Computed values

Crystal, Space group, System, expt., Theory, Remark, Result
CdGaAlSe2TeS, P1, with the lattice vectors of MgGaAlSe2TeS, -, evGW@r2SCAN, -, computed VBM–CBM gap 2.9 eV
LaCoAuGa2, P4/nmm, -, -, HSEsol, -, computed VBM–CBM gap 0.0 eV
SnPb5S6, P2/m, -, -, M05-2X, -, computed VBM–CBM gap 2.3 eV
In2GaAlSe4, I-4, with the lattice vectors of In2GaAlS4, -, hybrid DFT (HSE06), -, mean distance to the closest neighbouring atom 2.515 Å; mean distance d_avg of the 2 nearest atoms from the Se site 2.357 Å
Nb10Ga7, P-31m, -, -, DFT-PBEsol, -, formation energy from the elements -0.4 eV/atom
Ca4RhAl3, Pmm2, -, -, DFT (r2SCAN), -, formation energy from the elements -0.3 eV/atom
Li3AcAs2, P-3m1, -, -, hybrid DFT (HSE06), -, conduction-band effective mass 0.31 m0
VNiBi, P63/mmc, -, -, HISS, not the ground state, D(E) averaged from about 0.4 eV below to about 0.4 eV above EF 0.302 states/eV per atom; near-EF spin polarization 5.12 %; largest on-site spin moment 2.610 μB
InSbSe4, P1, -, -, rVV10, -, mass per unit volume 5.582 g/cc; mean distance to the closest neighbouring atom 2.647 Å; a 8.706 Å; unit-cell parameter b 9.271 Å; lattice parameter c 9.677 Å
K2ZnCl4, C2/m, -, -, DFT (LDA), doubtful: it includes the strain energy of another functional's geometry, formation energy from the elements -1.8 eV/atom
ScZr4TiSi4, P4/m, -, -, DFT (r2SCAN), -, a 6.973 Å; lattice parameter c 3.753 Å; mass per unit volume 5.188 g/cc; mean distance to the closest neighbouring atom 2.630 Å
IrCo2Ni2Al5, R3m, -, -, PET-OMat-S (machine-learned potential), -, elastic constant C44 50.61 GPa; polycrystalline Poisson's ratio ν (Hill average) 0.348; vL (polycrystal) 5.712 km/s; polycrystalline transverse sound velocity 2.759 km/s; Debye temperature from elastic constants 399.6 K
SrPb2SnTe3S, Pm, +2% uniaxial strain along [100], -, B3LYP, -, computed minimum direct band gap 1.753 eV
VPt8, I4/mmm, -, -, PET-OMat-S (machine-learned potential), -, bulk modulus K 241 GPa
rhombohedral Sb2Te3, -, -, "volume = 31.97 Å³/atom (302 K, diffraction)", r2SCAN+D3(BJ), -, mean atomic volume 33 Å^3/atom
rocksalt GaTe, -, -, "GaTe (monoclinic, C2/m): Debye temperature = 158 K", DFT-PBEsol, -, elastic constant C44 16.23 GPa; polycrystalline Poisson's ratio ν (Hill average) 0.320; vL (polycrystal) 3.600 km/s; polycrystalline transverse sound velocity 1.851 km/s; Debye temperature from elastic constants 212.7 K